Calculated properties

KNa2CuO2 (I4mm) was studied in PBE, where its volume equals 17.6 Å3/atom.
Within PBE0, trigonal NaCaLuF₆ (P3, trigonal) is found to have a formation energy from the elements of -3.90 eV/atom.
monoclinic RbMnFeS₃ (C2/m, monoclinic) was studied in r²SCAN, where its maximum local moment m_max equals 3.63 μB, its μ0M equals 0.00 T and its ferromagnetic stabilization energy relative to the lowest competing magnetic order equals -498 meV per magnetic atom.
Within r²SCAN+rVV10, trigonal ZrB₆O₉Te₂ (P321, trigonal) is found to have a magnetic moment of 0.00 μ_B/atom.
Within r²SCAN+U, WMoF6 (Fm-3m) is found to have a volume of 17.5 Å3/atom.
Within r²SCAN, tetragonal Eu₂Y₂ON₃ (P4/mmm, tetragonal) is found to have a volume of 15.3 Å3/atom.
Within r²SCAN+rVV10, monoclinic LiGa₂BrCl₆ (Cc, monoclinic) is found to have a volume of 28.6 Å3/atom.
In2AlRhS6 (R3) was studied in r²SCANh, where its volume equals 19.1 Å3/atom.
tetragonal PbAl₂S₄ (I422, tetragonal) was studied in DD-r²SCANH with spin-orbit coupling, where its calculated energy gap equals 2.62 eV.
Within r²SCAN, cubic GdRhBi (F-43m, cubic) is found to have a formation energy from the elements of -0.80 eV/atom.
TiMo (Imma) was studied in r²SCAN, where its magnetic moment equals 0.00 μ_B/atom.
Within r²SCAN+U, CaFe2O4 (R3m) is found to have a volume of 12.1 Å3/atom.
Within HSE06, rhombohedral Al₃O₄F (R-3, rhombohedral) is found to have a calculated smallest direct gap of 8.26 eV.
Within r²SCAN+U, trigonal MnFeSbO₆ (P312, trigonal) is found to have a calculated smallest direct gap of 2.01 eV.
tetragonal MnFe₂Al₅ (I4/mmm, tetragonal) was studied in r²SCAN, where its calculated density equals 4.65 g cm⁻³, its decomposition energy (negative if stable) equals 60 meV/atom, its cohesive energy equals 4.03 eV/atom and its Fermi-level density of states equals 0.49 per eV per atom.
Within PBE, hexagonal Ac₃Pd₄Bi (P-6, hexagonal) is found to have a formation energy from the elements of -0.79 eV/atom.
Within PBEsol+DMFT at 600 K with a fixed double counting, paramagnetic, Lu6Co23 (Fm-3m) (double counting: fixed, kelvin: 600) is found to have a band gap of the paramagnetic state from DMFT of 0.0 eV, a ratio of the DMFT effective mass to the band mass of 2.2, a γ_DMFT per f.u. of 449.2 mJ/(mol K²), a largest long-lived local moment of the paramagnet along a single axis from dynamical mean-field theory of 1.4 μB and a largest DMFT instantaneous local moment m_inst along the spin quantisation axis of 1.80 μB.
Within r²SCAN, hexagonal Li₅CoN₂ (P6/mmm, hexagonal) is found to have a maximum local moment m_max of 1.58 μB, a μ0M of 0.00 T, a magnitude of the spin polarisation P at the Fermi energy of 0.0 % and a ferromagnetic stabilization energy relative to the lowest competing magnetic order of -41 meV per magnetic atom.
Within r²SCAN, tetragonal argentic fluoride (P4₁2₁2, tetragonal) is found to have a formation energy from the elements of -1.31 eV/atom. Measurements on AgF2 (Pbca) find a formation enthalpy of -360.1 kJ/mol, or -1.244 eV per atom (at 298 K, from a thermochemical table).
Within DD-RSH-CAM with spin-orbit coupling, Cs2Se (I4/mmm) is found to have a calculated energy gap of 2.77 eV.
La2CrO6 (Ccce) was studied in r²SCAN, where its calculated energy gap equals 2.06 eV. In experiments on La2CrO6 (C2/c), the band gap is 2.39 eV (powder, diffuse reflectance absorption edge).
Within r²SCAN, Li2Sn (P-3m1) is found to have a calculated density of 3.91 g cm⁻³, a decomposition energy (negative if stable) of 19 meV/atom, a cohesive energy of 2.53 eV/atom and a Fermi-level density of states of 0.25 per eV per atom.
TiFeCo4Si2 (I41/amd) was studied in r²SCAN, where its maximum local moment m_max equals 3.10 μB, its μ0M equals 1.03 T and its magnitude of the spin polarisation P at the Fermi energy equals 100 %.
trigonal silver monoiodide (P3₁21, trigonal) was studied in r²SCAN+rVV10, where its calculated density equals 6.38 g cm⁻³ and its cohesive energy equals 2.56 eV/atom. In the lab, AgI (phase not stated) shows a cohesive energy of 109 kcal/mol (four-coordinate structure). In the lab, AgI (β) shows a density of 5.67 g/cm³ (β form or βγ mixture at ordinary temperature).
Within PBE, tetragonal caesium sulphide (P4₂/mnm, tetragonal) is found to have a formation energy from the elements of -0.95 eV/atom. Experiment gives Cs2S (Pnma) a formation enthalpy of -87 kcal/mol (298 K).
Lu2CrO6 (Ccce) was studied in r²SCAN, where its volume equals 11.9 Å3/atom.
Within r²SCAN, tetragonal ZrNi₂Si₂ (I4/mmm, tetragonal) is found to have a shear modulus μ of 89.6 GPa and an elastic modulus of 231 GPa.
Within DD-RSH-CAM with spin-orbit coupling, orthorhombic rubidium tribromoplumbate (Pnma, orthorhombic) is found to have a calculated energy by which the lowest direct gap exceeds the band gap with the DD-RSH-CAM functional of 0.16 eV.
tetragonal Ta₅RhB₄ (P4/mnc, tetragonal) was studied in PBE, where its formation energy from the elements equals -0.65 eV/atom.
tetragonal Tl₂CdGeSe₄ (I-42m, tetragonal) was studied in DD-r²SCANH with spin-orbit coupling, where its calculated energy gap equals 1.21 eV. In the lab, it shows a band gap of 1.52 eV (polycrystal, 300 K, optical absorption).
Within r²SCAN, monoclinic LiTiO₂ (C2, monoclinic) is found to have a magnetic moment of 0.00 μ_B/atom.
orthorhombic Li₅PO (Pnma, orthorhombic) was studied in r²SCAN+rVV10, where its calculated density equals 1.69 g cm⁻³, its decomposition energy (negative if stable) equals 39 meV/atom and its cohesive energy equals 3.35 eV/atom.